Task: estimate the PBEsol result for Nb2Ru3 in I4/mmm.
Answer: volume 15.3 Å³/atom

Task: estimate the r2SCAN result for Be8HfSc3 in Fmmm, no. 69.
Answer: volume 13.6 Å³/atom

Task: estimate the HSE06 result for Ag4CuCl5 in R3m, no. 160 (biaxially strained by +0.8% in the (0001) plane).
Answer: volume 26.0 Å³/atom

Task: estimate the r2SCAN result for Pt10NiPd in C2/m, no. 12 (remark: doubtful).
Answer: volume 15.1 Å³/atom

Q: What does HSE06 give for LaAuO2 in Pnnm?
A: The volume is 17.1 Å³/atom.

Q: What does r2SCAN give for SrHgIn3 in I4mm, no. 107?
A: The volume is 27.9 Å³/atom.

Q: What does PBEsol give for W5MoN6 in P3m1, no. 156 (biaxially strained by +2% in the (0001) plane)?
A: The volume is 11.8 Å³/atom.

Q: What does HSE06 give for NaLiInSbS4 in P2/m, no. 10?
A: The volume is 20.6 Å³/atom.

Experimentally, CuAlO2 (P63/mmc) has a volume of 9.99 Å³/atom (diffraction).
Task: estimate the PET-OMat-S (machine-learned potential) result for 2H-CuAlO2 in P63/mmc.
Answer: volume 10.2 Å³/atom

Task: estimate the PET-OMat-S (machine-learned potential) result for Pt3Ni in P4/mmm, no. 123 (+0.8% [001] uniaxial strain).
Answer: volume 14.5 Å³/atom

Q: What does MACE-MPA-0 (machine-learned potential) give for MnCo2InN in P4/mmm, no. 123 (-0.8% [001] uniaxial strain)?
A: The volume is 11.7 Å³/atom.

Q: What does SevenNet-0+D3(BJ) (machine-learned potential) give for CsPbSiO3F in P-6m2, no. 187?
A: The volume is 20.6 Å³/atom.

Q: What does r2SCAN give for Cr3Ge in Fm-3m, no. 225 (biaxially strained by -0.5% in the (111) plane)?
A: The volume is 13.1 Å³/atom.

Experimentally, unstrained Nb2Se3 (P21/m) has a volume of 20.02 Å³/atom (diffraction).
Task: estimate the PBEsol result for Nb2Se3 in P21/m, no. 11 (biaxially strained by +2.4% in the (100) plane).
Answer: volume 20.0 Å³/atom

Q: What does EAM (force field) give for Fe3Ni in P4/mmm, no. 123?
A: The volume is 11.7 Å³/atom.

Measurements on unstrained Ga2S3 (Cc) find a volume of 21.34 Å³/atom (294 K, diffraction).
Task: estimate the r2SCAN result for Ga2S3 (gallium sesquisulfide) in I41md, no. 109 (+2% [001] uniaxial strain).
Answer: volume 24.8 Å³/atom